DFT results

r²SCAN run on Mn2Ge in P63/mmc, -1% (0001) biaxial strain (remark: without LO-TO splitting) finished: ω_max(Γ) = 290 cm^-1
PBEsol run on Ti4RhPd in P4/mmm, -2% (001) biaxial strain (remark: without LO-TO splitting) finished: ω_max(Γ) = 330 cm^-1
HSE06 run on InAlTe2 in C2/m (remark: without LO-TO splitting) finished: ω_max(Γ) = 359 cm^-1
LDA run on Cs3OI in Pm-3m, fixed Rb3OI cell (remark: without LO-TO splitting) finished: ω_max(Γ) = 145 cm^-1
r²SCAN run on HfO2 in Pca21, at 5 GPa (remark: without LO-TO splitting) finished: ω_max(Γ) = 768 cm^-1 [measured: HfO2 (P21/c) at ambient pressure: highest zone-centre phonon 773 cm⁻¹ (Raman scattering)]
PET-MAD-S 1.6 (machine-learned potential) run on Zr6AgIn in Pm-3 (remark: without LO-TO splitting) finished: ω_max(Γ) = 198 cm^-1
HSE03 run on ZrNi2Zn3 in P6/mmm (remark: without LO-TO splitting) finished: ω_max(Γ) = 334 cm^-1
rVV10 run on InGaSe2 in P3m1, at p = 1 GPa (remark: without LO-TO splitting) finished: ω_max(Γ) = 254 cm^-1
PBEsol run on In2Al3P2Sb3 in R3m, at p = 1 GPa (remark: without LO-TO splitting) finished: ω_max(Γ) = 431 cm^-1
HSE06 run on TaAl2 in P6/mmm, fixed ZrAl2 cell (remark: without LO-TO splitting) finished: ω_max(Γ) = 388 cm^-1
PBEsol run on BaYCuSe3 in Cmcm, -2% biaxial strain in the (001) plane (remark: without LO-TO splitting) finished: ω_max(Γ) = 210 cm^-1
PBEsol run on TaTiGeSi3 in C2 (remark: without LO-TO splitting) finished: ω_max(Γ) = 403 cm^-1
PBEsol run on BaCaPCl in R3m (remark: without LO-TO splitting) finished: ω_max(Γ) = 251 cm^-1
r²SCAN run on CrMoNi8 in P4/m (remark: without LO-TO splitting) finished: ω_max(Γ) = 280 cm^-1
r²SCAN run on ScAlO3 in P21/m (remark: without LO-TO splitting) finished: ω_max(Γ) = 812 cm^-1
r²SCAN run on Ti4S7Te in R3m (remark: without LO-TO splitting) finished: ω_max(Γ) = 376 cm^-1
PBEsol run on In2H2O2SeS in Pm (remark: without LO-TO splitting) finished: ω_max(Γ) = 3300 cm^-1
r²SCAN run on Sr2RuAlO6 in Fm-3m (remark: not the ground state; without LO-TO splitting) finished: ω_max(Γ) = 821 cm^-1
r2SCAN+rVV10 run on HfMoSe2Te2 in P-6m2 (remark: without LO-TO splitting) finished: ω_max(Γ) = 319 cm^-1
HSE06 run on TiAgCu4 in F-43m (remark: without LO-TO splitting) finished: ω_max(Γ) = 341 cm^-1
PBEsol run on ZrMnCoGe in F-43m, -3% (001) biaxial strain (remark: without LO-TO splitting) finished: ω_max(Γ) = 265 cm^-1
MACE-MPA-0 (machine-learned potential) run on Rh3CuNi4 in P4/mmm, fixed Rh3CuAl4 cell (remark: without LO-TO splitting) finished: ω_max(Γ) = 180 cm^-1
PBEsol run on anatase (TiO2), +4.5% [001]/[100] shear strain (remark: without LO-TO splitting) finished: ω_max(Γ) = 622 cm^-1 [measured: unstrained TiO2 (anatase, I41/amd): highest zone-centre phonon 639 cm⁻¹ (powder, Raman)]
PET-OMat-S (machine-learned potential) run on SrYSi4 in I-4m2 (remark: without LO-TO splitting) finished: ω_max(Γ) = 484 cm^-1
PET-MAD-S 1.6+D3(BJ) (machine-learned potential) run on HgTe in F-43m, +2.4% (001) biaxial strain (remark: without LO-TO splitting) finished: ω_max(Γ) = 106 cm^-1 [measured: HgTe (zinc blende, F-43m): highest zone-centre phonon 116 cm⁻¹ (film, 1.5 K, resonant Raman scattering)]
PBEsol run on NaRbTe in F-43m (remark: doubtful; without LO-TO splitting) finished: ω_max(Γ) = 111 cm^-1
r²SCAN run on HgGa4P4Te in R3m, -3.6% (0001) biaxial strain (remark: without LO-TO splitting) finished: ω_max(Γ) = 382 cm^-1
PBEsol run on MgScZn4 in Pmmm (remark: without LO-TO splitting) finished: ω_max(Γ) = 247 cm^-1
HSE06 run on Zr2MoAu in P4/mmm (remark: without LO-TO splitting) finished: ω_max(Γ) = 236 cm^-1
PBEsol run on Si3SnO6 in R-3m (remark: without LO-TO splitting) finished: ω_max(Γ) = 792 cm^-1
PBEsol run on CaCu4Cd in F-43m, fixed CaCu4In cell (remark: without LO-TO splitting) finished: ω_max(Γ) = 256 cm^-1
HSE06 run on Ta3CrMo2 in P4/mmm, fixed Ta3WMo2 cell (remark: without LO-TO splitting) finished: ω_max(Γ) = 260 cm^-1